With r2SCAN meta-GGA, we obtain for a neutral Zr-on-Hf antisite defect (Zr_{Hf}) in C6Hf2W3Zr in C2/m, monoclinic (24-atom cell, from the pure elements) a formation energy E_f of 0.10 eV.

With rVV10, we obtain for FeIn7Se8 in Pm, monoclinic (middle pair) (remark: doubtful) a pair association energy (negative favors association) of -0.099 eV.

Calculations on the (11-20) Hf2S surface in P-3m1, trigonal (10.3 Å film) with DFT (PBEsol) yield a surface energy σ of 1.97 J/m^2.

Calculations on a (110) film of Au4MnY (about 8 Å thick) with DFT (PBEsol) yield a unit-cell edge length a of 4.983 Å, a b-axis lattice constant of 8.790 Å, a mean nearest-neighbour distance of 2.796 Å and a z_max − z_min of the atomic positions of 5.381 Å.

With PET-OMat-S (machine-learned potential), we obtain for a neutral As-site vacancy (V_{As}) (next to 4 Ga) in As3BGa3N in P1, triclinic (32-atom cell, from the pure elements) a formation energy E_f of 0.71 eV.

Calculations on Fe2Ni3 in C2/m with optB86b-vdW yield a N(E) within ~0.4 eV of E_F of 0.998 states/eV per atom, a spin polarisation in the vicinity of the Fermi level of -55.25 % and a largest atomic spin magnetic moment of 2.636 μ_B.

Calculations on a neutral Mg interstitial (Mg_{i}) in MgNiY2 in P4/mmm, tetragonal (32-atom cell) with HSE06 hybrid DFT yield a N(E) within ~0.4 eV of E_F of 0.550 states/eV per atom.

With rev-vdW-DF2, we obtain for the (010) monoclinic double perovskite NbO6ScSr2 surface (8.5 Å film) a calculated minimum direct band gap of 2.848 eV.

Calculations on the (110) Cu2NbZn3 surface in P4/mmm, tetragonal (4.0 Å film) with DFT (PBEsol) yield a work function of 4.39 eV.

With DFT (PBEsol), we obtain for Co incorporated on the Ni sublattice (Co_{Ni}) in MoNi4Pt in F-43m, cubic (1 in 16) a substitutional energy of 0.10 eV.

With HSE06 hybrid DFT, we obtain for the (010) Ba2PdPt surface in P21/m, monoclinic (4.6 Å film) (remark: doubtful: it includes the strain energy of another functional's geometry) a surface energy σ of 0.44 J/m^2.

With HSE06 hybrid DFT, we obtain for Cr substituting for Ta in rock-salt TaC in Fm-3m (1 in 16) (remark: doubtful: it includes the strain energy of another functional's geometry) a substitutional energy of 1.82 eV.

Calculations on the (111) surface of ceria (CeO2) in Fm-3m (15.6 Å film) with optB88-vdW yield an IP of 6.45 eV. In experiments on CeO2 (Fm-3m), the ionisation energy is 7.7 eV (film, (111) face, photoelectron spectroscopy).

With r2SCAN meta-GGA, we obtain for Nb incorporated on the Ta sublattice (Nb_{Ta}) in Cu2Pt9Ta in P4/mmm, tetragonal (1 in 4) a unit-cell edge length a of 3.913 Å, a lattice constant c of 11.62 Å, an average distance from the impurity site to the 12 nearest atoms of 2.768 Å and a ΔV_atom/V_atom of 0.005 %.

With rVV10, we obtain for a sheet of GeO in Imm2, orthorhombic (1 layer) a cleavage energy E_cl of 0.17 J/m^2.

With SevenNet-l3i5 (machine-learned potential), we obtain for Si incorporated on the Cu sublattice (Si_{Cu}) in kusachiite (Bi2CuO4) (1 in 4) (remark: not the ground state) a substitutional energy of -3.17 eV.

Calculations on the (110) Br2Cl4Cs2Hf surface in C2/m, monoclinic (12.7 Å film) with revTPSS yield an IP of 6.09 eV.

Calculations on the (100) BaGeIr surface in P4/nmm, tetragonal (6.3 Å film) with MACE-MPA-0 (machine-learned potential) yield a surface energy σ of 0.65 J/m^2.

With r2SCAN meta-GGA, we obtain for the (100) surface of BaRh2Zn2 in I4/mmm (9.0 Å film) a work function of 3.56 eV.

With r2SCAN meta-GGA, we obtain for Rh incorporated on the Zr sublattice (Rh_{Zr}) (8-fold site) in GeO8Zr3 in I-42m, tetragonal (1 in 6) a substitutional energy of 11.61 eV.

Calculations on A15 Fe in Pm-3n, cubic with DFT (PBEsol) yield a mean atomic volume of 10.9 Å3/atom. Experimentally, Fe (Im-3m) has a volume of 11.64 Å³/atom (10 K, diffraction).

Calculations on Cl incorporated on the Se sublattice (Cl_{Se}) (site 2 of 10) in a sheet of Hf3Se10TiZr (1 in 20) with optPBE-vdW yield a work function of 5.18 eV.

Calculations on S incorporated on the As sublattice (S_{As}) in B8 AlAs (1 in 18) with DFT (PBEsol) (remark: doubtful) yield a N(E) within ~0.4 eV of E_F of 0.170 states/eV per atom.

With r2SCAN meta-GGA, we obtain for the (110) F4IrO2Rb2 surface in C2/m, monoclinic (20.7 Å film) a mean nearest-neighbour distance of 2.117 Å, a vertical distance between the film's topmost and bottommost nuclei of 18.89 Å and a shortest interatomic distance of 1.777 Å.

Calculations on NiAgIn4 in P4/mmm with r2SCAN meta-GGA yield a unit-cell edge length a of 4.422 Å and a lattice constant c of 6.632 Å.

Calculations on the (11-20) AlCa2Rh surface in R3m, rhombohedral (4.2 Å film) with r2SCAN meta-GGA yield a mean nearest-neighbour distance of 2.586 Å, a vertical distance between the film's topmost and bottommost nuclei of 3.067 Å and a shortest interatomic distance of 2.373 Å.

Calculations on Li incorporated on the Ti sublattice (Li_{Ti}) in L12 Pt3Ti in Pm-3m, cubic (1 in 8) with MACE-MPA-0 (machine-learned potential) yield a substitutional energy of 0.97 eV.

With PBE0, we obtain for Bi incorporated on the Hf sublattice (Bi_{Hf}) in Ba3Hf2O9Zr in P-3m1, trigonal (1 in 6) (remark: doubtful) a calculated largest energy gap near the Fermi level of 2.038 eV.

With SCAN+rVV10, we obtain for Bi3PRh4S4 in R3, rhombohedral (remark: doubtful: it includes the strain energy of another functional's geometry) a mixing enthalpy with respect to P213 RhBiS and P213 RhPS of 71.86 meV per atom.

Calculations on ZrVGe in I4/mmm with DFT (PBEsol) yield a mean atomic volume of 16.5 Å3/atom.

Calculations on a neutral P vacancy (site 1 of 2) in P2S7 in P-1 (36-atom cell, P-rich) with r2SCAN+D3(BJ) yield a formation energy E_f of 2.06 eV.

Calculations on MgV2O4 in I41/amd with r2SCAN+D3(BJ)-ATM (remark: doubtful: the run may have ended in a false, metastable or unconverged electronic or spin state) yield a N(E) within ~0.4 eV of E_F of 0.447 states/eV per atom.